MgCdZn2S4 in P-42m, +2% biaxial strain in the (001) plane, other dimensions held / hybrid DFT (HSE06) / theoretical E_gap 3.0 eV
K₂PdSe₂ in Immm, on the lattice of K2PdS2 / optB88-vdW / theoretical E_gap 0.8 eV
CdSnTeO6 in P312 / hybrid DFT (HSE06) / theoretical E_gap 3.3 eV
KNaMgTe2 in I-4m2 / vdW-DF3-opt1 / theoretical E_gap 1.7 eV
Sr2AlTaO6 in C2/m / AM05 / theoretical E_gap 3.6 eV
MgCd3Pb2O8 in R-3m, on the lattice of MgCd3Sn2O8 / hybrid DFT (HSE06) / theoretical E_gap 1.0 eV
Ti₂S₄Br₃Cl in P1, on the lattice of Hf2S4Br3Cl / rev-vdW-DF2 / theoretical E_gap 0.7 eV
YNi₂SiP in I4mm / PBEsol+DMFT / theoretical E_gap 0.0 eV
Au₃AgBi₂ in I4/mmm / optB88-vdW / theoretical E_gap 0.0 eV
V4CrW in P2/m / DFT (r2SCAN) / theoretical E_gap 0.0 eV
Sn₂TiO₄ in P-3m1 / CAM-B3LYP / theoretical E_gap 5.2 eV; vs measured: Sn2TiO4 (P42/mbc): optical gap 1.5 eV (roughly, the onset of the photovoltage, at an unstated temperature, by surface photovoltage spectroscopy, on a powder)
YPO₂S in P3m1 / TASK / theoretical E_gap 3.0 eV